DFT results

Task: estimate the HISS result for Cu₆AlRh [#123] (remark: doubtful).
Answer: average DOS within approximately ±0.2 eV of the Fermi level 0.193 states/eV per atom

Task: estimate the HSE06 result for Al₅In₂As₇ [#119].
Answer: theoretical band-gap energy 1.89 eV

Q: What does AK13 give for SnCdO₃ [#11]?
A: The ε_∞ (isotropic average) is 3.588 and the long-wavelength index of refraction (isotropic average) is 1.894.

Q: What does HSE06 give for Ti4RhCu [Cmmm]?
A: The atomic volume is 15.2 A^3/atom.

Q: What does SCAN give for Al₃P₂As [#119] (remark: doubtful)?
A: The m_e* is 0.33 m_e.

Q: What does HSE06 give for CuLaSb [#194]?
A: The atomic volume is 24.8 A^3/atom.

Task: estimate the MS1 result for PdPt₅ [#123].
Answer: average DOS within approximately ±0.2 eV of the Fermi level 1.616 states/eV per atom

Q: What does HSE06 give for GaInCr₂O₆ [#6] (remark: doubtful: the cells may differ in a second way, such as a distortion that only some of them made, so their differences needn't come from the stated change)?
A: The frequency of the lowest Γ-point optical mode (negative values denote imaginary frequencies) is 102.8 cm-1.

Task: estimate the PBEsol result for CrSrF₆ [#149] (in the SrMoF₆ lattice).
Answer: maximum atom-resolved spin moment 1.908 μB

Q: What does r²SCAN give for Ba₂H₂O₂ClBr [#156]?
A: The atomic volume is 22.9 A^3/atom.

Task: estimate the r2SCAN+D3(BJ) result for RhAgNa₂Cl₆ [#146] (remark: doubtful).
Answer: m_e* 3.97 m_e

In the lab, unstrained AgAlO2 (P63/mmc) shows a volume of 11.09 Å³/atom (diffraction).
Q: What does PBEsol give for delafossite AgAlO2 [R-3m] (+1.6% biaxial strain in the (10-10) plane)?
A: The atomic volume is 11.2 A^3/atom.

Q: What does PET-MAD-S 1.6 (machine-learned potential) give for WPbF₆ [#225]?
A: The frequency of the lowest Γ-point optical mode (negative values denote imaginary frequencies) is 37.53 cm-1.

Q: What does DSH give for Mg₄Ca₂Te₅S [#12]?
A: The theoretical band-gap energy is 2.06 eV.

Q: What does MACE-MPA-0 (machine-learned potential) give for Ba2Cu2HfSe4S [Cm]?
A: The isotropic aggregate V_S is 1.899 km/s and the θ_D^el is 214.8 K.

Q: What does r²SCAN give for SnIn₄O₈ [#12]?
A: The mass density is 6.268 g cm⁻³, the average nearest-neighbor distance ⟨d_NN⟩ is 2.052 Å, the lattice constant b is 3.337 Å, the length of lattice vector c is 10.35 Å, the lattice parameter β (conventional cell) is 125.0 deg and the mean radius of the first coordination shell around the indium site is 2.127 Å.